Computed values

r2SCAN+U+rVV10 gives the (001) surface plane of monoclinic Rb2WBr6 [C2/m] (terminated by RbBr3 over W) an outward relaxation of surface Br atoms relative to the slab center of 0.02 Å and an outward relaxation of surface Rb atoms relative to the slab center of -0.25 Å.
r2SCAN with HSE06 band edges predicts that substitutional Zr on the La site in monoclinic La2SiO5 (4e site at (0.01, 0.12, 0.23), most favorable growth conditions for the defect) has a formation energy with the Fermi level at midgap of -0.10 eV.
r2SCAN+rVV10 with HSE06 band edges predicts that substitutional P on the Si site in monoclinic SiSeS [C2/m] (at the defect's most favorable μ limit) has a formation energy with the Fermi level at midgap of 1.16 eV.
r2SCAN+rVV10 gives the (10-1) surface plane of monoclinic Ba2GeTe2S2 [P21/m] (terminated by Ba over Te and 2 S, from the bulk band edges) a CBM depth below vacuum of 3.0 eV.
r2SCAN+rVV10 with HSE06 band edges gives substitutional O on the S site in alpha-GeS a zero-phonon line energy E_ZPL for capture of a hole by the defect with charge -2 of 1.30 eV, a relaxation energy E_rel (hole capture, initial charge -2) of 0.57 eV, a ⟨ħω⟩ (h⁺ capture, initial q = -2) of 15 meV, a lower bound on the Huang–Rhys factor S for hole capture in charge state -2 of 37.3, a classical energy barrier for hole capture by multiphonon emission at charge -2 of 0.24 eV and a luminescence band maximum for radiative capture of a hole by the defect with charge -2 of 0.74 eV.
HSE06 gives the (010) surface plane of orthorhombic KCdF3 (terminated by F over Cd, from the bulk band edges) a CBM depth below vacuum of 2.4 eV.
HSE06 gives the (110) surface of LaAlO3 [Imma] (ending in half a plane of LaO3 over Al, from the bulk band edges) an ionization potential of 6.9 eV.
r²SCAN gives substitutional P on the Si site adjacent to substitutional Y on the Zr site in zircon (ZrSiO4) a pairing energy (P_Si^+ + Y_Zr^- ⇌ (P_Si-Y_Zr)^0, positive = bound) of 0.44 eV and a pairing energy (P_Si^- + Y_Zr^- ⇌ (P_Si-Y_Zr)^2-, positive = bound) of -0.04 eV.
r²SCAN predicts that the (20-1) surface plane of monoclinic Ba2GaSn3 [Cm] (terminated by Ga over Ba) has a WF of 3.3 eV.
r2SCAN+rVV10 gives monoclinic SrPuO2(TeO3)2 [C2/m] an E_vac − E_CBM (monolayer) of 4.21 eV, a net magnetisation M of the isolated layer of 2 μB per formula unit, a layer thickness between outermost atomic planes of 4.96 Å, an interlayer distance in the bulk crystal of 6.17 Å and a shortest interatomic distance between layers of 2.89 Å.
r2SCAN with HSE06 band edges predicts that substitutional Nb on the Zr site in c-Zr3N4 has an ε(+/0) − E_v of 1.56 eV and a donor ionization energy (+/0) of 0.00 eV.
r²SCAN gives the (0001) surface of Co3Ga4 [R-3m] (ending in Ga over Co) a specific surface energy of 1.5 J m-2.
r²SCAN predicts that triclinic Zr13S24 [P-1] has a formation energy per atom of -1.8 eV atom⁻¹.
PBE0 gives N on O's site next to Ta on Hf's site in monoclinic HfO2 [P21/c] (remark: the host may rearrange around N_O–Ta_Hf(+5)) a pairing energy (N_O^4+ + Ta_Hf^+ ⇌ (N_O-Ta_Hf)^5+, positive = bound) of -1.04 eV.
r²SCAN predicts that the (0001) surface plane of trigonal ScRh3Ga2 [P-3m1] (terminated by half a layer of Sc over Rh) has a WF of 3.1 eV.
HSE06 gives a H interstitial in orthorhombic MgSeO4 [Pnma] an ε(+/-) − E_v of 3.42 eV and an E_c − ε(+/-) of 2.21 eV.
r2SCAN with HSE06 band edges gives Tm on Ti's site in Ti3O3N2 [Cmcm] (site 4c at 0 0.2 0.25) (remark: 4f levels left out) an acceptor ionization energy (0/-) of 0.01 eV and an E_c − ε(0/-) of 2.72 eV.
HSE06 predicts that the (111) surface plane of orthorhombic BaNiO2 [Cmcm] (terminated by half a layer of Ba over O, from the bulk band edges) has a CBM depth below vacuum of 1.1 eV.
r2SCAN+rVV10 predicts that the (0001) surface plane of β-GaSe (terminated by Se over Ga, from the bulk band edges) has an ionization potential of 5.3 eV. Measurements on GaSe (P-6m2) find an ionisation energy of 5.4 eV (ultraviolet photoemission in ultrahigh vacuum).
r²SCAN predicts that a neutral vacant vanadium site in beta-Cu2V2O7 (V-rich conditions) has an E_f of 11.5 eV.
r2SCAN+rVV10 predicts that a neutral vacant Te site in 1T-RhTe2 (Te-rich conditions) has an energy of formation with atoms fixed at their unrelaxed positions of 2.38 eV and a total magnetic moment change ΔM of 0.0 μ_B.
r²SCAN predicts that a random solid solution of GdxY1−xVO4 (x = 0.5) [I41/amd] has an alloy formation energy relative to the end members of 0.7 meV atom⁻¹, a ΔH_mix/[x(1 − x)] of 0.018 eV per shared site, a spin magnetisation per atom of 0.00 μ_B/atom, a D_calc of 4.87 g/cm^3 and a unit-cell volume increase over the Vegard value of 0.0 %.
r²SCAN gives the (001) surface plane of tetragonal LaRh2SnGe [P4/nmm] (terminated by Rh over 2 Sn) a WF of 4.2 eV.
r²SCAN predicts that Cu2MgMn3O8 [P4332] has a saturation magnetisation μ_0M_s of 0.75 T. As measured, CuMg0.5Mn1.5O4 (alloy, spinel, Fd-3m) has a saturation moment per atom of 0.489 μB (4.2 K, treated at 900 C in O2, cooled very slowly).
r²SCAN gives the (01-12) surface plane of rhombohedral K3Mn2O8 [R-3m] (terminated by O over K) a site-projected magnetic moment of the outermost Mn atoms of 0.33 μ_B.
HSE06 predicts that the (001) surface of TlBF4 [Pnma] (ending in F over F and Tl, from the bulk band edges) has an ionization potential of 8.7 eV.
r2SCAN with HSE06 band edges gives V vacancy in CaZrV2O8 [I-4m2] (site 2b at 0 0 0.5, in the growth that favours it most) an E_f(q = +3, E_F = E_VBM) of 1.44 eV, an E_f(q = +2, E_F = E_VBM) of 2.29 eV, an E_f(q = +1, E_F = E_VBM) of 4.07 eV, an E_f(q = 0, E_F = E_VBM) of 6.51 eV, an E_f(q = -1, E_F = E_VBM) of 8.89 eV and an E_f(q = -2, E_F = E_VBM) of 11.40 eV.
r²SCAN predicts that a neutral vacant Ge site in orthorhombic SmCoGe [Pnma] (Ge-rich conditions) has an energy of formation with atoms fixed at their unrelaxed positions of 3.69 eV and a change in total magnetic moment excluding 4f moments of 0.2 μ_B.
r2SCAN with HSE06 band edges gives a H interstitial in cubic ordered GaAs0.75P0.25 [P-43m] an ε(+/-) − E_v of 1.03 eV and an E_c − ε(+/-) of 0.64 eV.
r²SCAN gives a neutral vacant vanadium site in monoclinic (VO)2(SeO3)3 [P21/c] (in the vanadium-rich limit, 4e position at fractional coordinates 0.34, 0.55, 0.65) an E_f of 11.4 eV.
r²SCAN gives the (101) surface of GdAu2Si2 [I4/mmm] (ending in Au over Si) a WF of 4.8 eV.
HSE06 gives substitutional C on the Si site adjacent to a F interstitial in zinc-blende Si0.5Ge0.5 (ordered arrangement of the alloy atoms) (remark: C_Si–F_i(-1) can rearrange into a lower defect; shallow levels aren't counted) a lowest stable charge state of -1 e.